Q: What does VASP (PBEsol, Makov-Payne) give for the Sn impurity in Al$_{26}$Ga$_{20}$B$_2$N$_{48}$?
A: The (+/−) level depth is -0.372 eV, the U value of the defect is 0.841 eV and the vertical ionization energy of the defect is 0.891 eV.

Q: What does r2SCAN+rVV10 give for the triclinic Nb$_2$Sn$_5$ (001) surface (space group P$\bar{1}$, triclinic)?
A: The vacuum work function is 4.5 eV.

Q: What does r²SCAN give for Ti3Nb2Ge3 (space group P21/m)?
A: The computed VBM–CBM gap is 0.0 eV.

Task: estimate the r2SCAN, with faces that a learned potential relaxed and DFT didn't result for Gd3O4Br (space group P4/mmm).
Answer: E$_{form}$ of a 5 nm particle from MLFF-relaxed slabs not re-relaxed in DFT -3.309 eV/atom

Q: What does r2SCAN+rVV10 give for monoclinic Sc$_4$O$_4$SeS (space group P2/m, monoclinic)?
A: The net spin moment is 0.0 Bohr magnetons per atom.

Task: estimate the r2SCAN+rVV10 result for TlSn2I5 (space group I4/mcm).
Answer: ρ 6.06 g/cm³, decomposition energy ΔE$_d$ (compound minus competing phases) 4 meV/atom and cohesive energy of the solid 2.64 eV/atom
As measured, it has a density of 6.1 g/cm³.

Q: What does HSE give for matlockite-type lead bromofluoride?
A: The computed VBM–CBM gap is 3.5 eV.

Task: estimate the GGA-PBE result for the hcp osmium (10$\bar{1}$1) surface.
Answer: vacuum work function 5.2 eV
In the lab, Os (P63/mmc) shows a work function of 4.84 eV (experimental value quoted from Kawano's 2008 review).

Task: estimate the r²SCAN result for Si: silicon with 1 B added and 4 Si removed, in charge state −2, structure 88e79d.
Answer: energy referenced to the starting point -0.70 eV

Q: What does r2SCAN, against HSE06's band edges give for a H interstitial (H$_{\mathrm{i}}$) in cubic boron arsenide (space group F$\bar{4}$3m, cubic)?
A: The depth of the donor charge transition level from the CBM is 1.13 eV, the acceptor level of interstitial hydrogen above the valence-band maximum is 1.13 eV and the distance of the deepest charge transition level from the closer band edge is 0.71 eV.

Task: estimate the r²SCAN result for Th2RuPtPb (space group Pmc21).
Answer: ρ 13.45 g/cm³, decomposition energy ΔE$_d$ (compound minus competing phases) 21 meV/atom, cohesive energy of the solid 6.15 eV/atom and density of states at the Fermi level 0.59 per eV per atom

Q: What does r²SCAN give for tetragonal LaPt$_2$Al$_2$ (space group I4/mmm, tetragonal)?
A: The ρ is 9.83 g/cm³, the decomposition energy ΔE$_d$ (compound minus competing phases) is -33 meV/atom, the cohesive energy of the solid is 5.70 eV/atom and the density of states at the Fermi level is 0.62 per eV per atom.

Q: What does r2SCAN+rVV10 give for rhombohedral Rb$_3$BiBr$_6$ (space group R$\bar{3}$, rhombohedral)?
A: The net spin moment is 0.0 Bohr magnetons per atom.

Task: estimate the GGA-PBE result for TaC on 1.8 nm HfO2 and 0.7 nm SiO2, cap plane with 1 Ti, oxygen plane with 3 N.
Answer: work of separation 6.66 J m⁻²

Task: estimate the RPBE result for the (112) surface of DyRu2CP (space group Cmcm).
Answer: RPBE ΔE$_{ads}$(*H) -0.66 eV, ΔE_CH$_3$* (RPBE) 0.48 eV and RPBE adsorption energy difference ΔE_H − ΔE_CH$_3$ -1.14 eV

Q: What does r²SCAN give for tetragonal SrLu$_{11}$Ir$_{12}$ (space group P4/mmm, tetragonal)?
A: The ρ is 15.81 g/cm³, the decomposition energy ΔE$_d$ (compound minus competing phases) is 42 meV/atom, the cohesive energy of the solid is 6.54 eV/atom and the density of states at the Fermi level is 0.40 per eV per atom.